Crystal	Space group	Case	lab value	Functional	Result
AgGaTe$_{2}$	R$\bar{3}$m	-	AgGaTe2 (chalcopyrite, I-42d): density 6.05 g/cm³ (X-ray)	DFT (r2SCAN)	mass density 7.247 g/cc; average distance from each atom to its closest neighbor 2.896 angstrom; lattice constant a 4.101 angstrom; unit-cell parameter c 20.43 angstrom; ⟨d$_{NN}$⟩ (Ag site, 6-fold coordination) 2.957 angstrom
MgO	Pm$\bar{3}$m	-	MgO (periclase, Fm-3m): density 3.6 g/cm³ (specific gravity)	DFT (r2SCAN)	mass density 3.707 g/cc; average distance from each atom to its closest neighbor 2.272 angstrom; lattice constant a 2.623 angstrom; shortest interatomic distance involving Mg 2.272 angstrom
TiReSi	P$\bar{6}$2m	-	a = 6.787, c = 3.223 Å	DFT (r2SCAN)	mass density 10.17 g/cc; average distance from each atom to its closest neighbor 2.504 angstrom; lattice constant a 6.775 angstrom; unit-cell parameter c 3.230 angstrom; ⟨d$_{NN}$⟩ (Ti site, 11-fold coordination) 2.759 angstrom
IrPS	P2$_{1}$3	-	IrPS (pyrite type): density 9.4 g/cm³ (298 K, X-ray density)	hybrid DFT (HSE06)	mass density 9.461 g/cc; average distance from each atom to its closest neighbor 2.220 angstrom; lattice constant a 5.638 angstrom; average bond length from S to its 4 closest atoms 2.335 angstrom
InBN$_{2}$	P$\bar{4}$m2	-	-	DFT (PBEsol)	mass density 6.459 g/cc; average distance from each atom to its closest neighbor 1.774 angstrom; lattice constant a 2.916 angstrom; unit-cell parameter c 4.645 angstrom; ⟨d$_{NN}$⟩ (In site, 4-fold coordination) 2.107 angstrom
FeSi2	Fm-3m	+1.2% biaxial strain in the (001) plane	unstrained FeSi2 (Cmce): density 5.06 g/cm³ (X-ray)	DFT (r2SCAN)	mass density 4.850 g/cc; average distance from each atom to its closest neighbor 2.319 angstrom; minimum first-shell distance around Si 2.319 angstrom; distance from silicon to the furthest atom in its first coordination sphere 2.319 angstrom; strain perpendicular to the (001) plane -1.812 %
SrZn4Si3	P4/mmm	-	-	DFT (r2SCAN)	mass density 4.976 g/cc; average distance from each atom to its closest neighbor 2.590 angstrom; lattice constant a 4.330 angstrom; unit-cell parameter c 7.714 angstrom; ⟨d$_{NN}$⟩ (Sr site, 16-fold coordination) 3.294 angstrom
HfNbCN	Pmma	-	-	DFT (r2SCAN)	mass density 10.73 g/cc; average distance from each atom to its closest neighbor 2.209 angstrom; lattice constant a 5.410 angstrom; length of lattice vector b 3.159 angstrom; unit-cell parameter c 5.386 angstrom; ⟨d$_{NN}$⟩ (Nb site, 6-fold coordination) 2.260 angstrom
scheelite SrWO$_{4}$	-	-	density 6.35 g/cm³ (scheelite, calculated from X-ray cell), a = 5.416, c = 11.95 Å (scheelite)	DFT (r2SCAN)	mass density 6.330 g/cc; average distance from each atom to its closest neighbor 1.918 angstrom; lattice constant a 5.431 angstrom; unit-cell parameter c 11.93 angstrom; average bond length from Sr to its 8 closest atoms 2.597 angstrom
Al3GaN2As2	Amm2	-	-	DFT (r2SCAN)	mass density 4.309 g/cc; average distance from each atom to its closest neighbor 2.086 angstrom; lattice constant a 3.582 angstrom; length of lattice vector b 7.065 angstrom; unit-cell parameter c 10.01 angstrom; ⟨d$_{NN}$⟩ (Al site, 2-fold coordination) 1.994 angstrom
KCuCdS$_{2}$	Cmme	-	-	hybrid DFT (HSE06)	mass density 3.660 g/cc; average distance from each atom to its closest neighbor 2.467 angstrom; lattice constant a 6.690 angstrom; length of lattice vector b 13.92 angstrom; unit-cell parameter c 5.441 angstrom; average bond length from K to its 18 closest atoms 3.886 angstrom
ordered ZrS$_{1.5}$Se$_{0.5}$	Pm	-	-	r2SCAN+rVV10	mass density 4.193 g/cc; average distance from each atom to its closest neighbor 2.582 angstrom; lattice constant a 5.967 angstrom; length of lattice vector b 3.702 angstrom; unit-cell parameter c 6.411 angstrom; conventional-cell β 90.13 degrees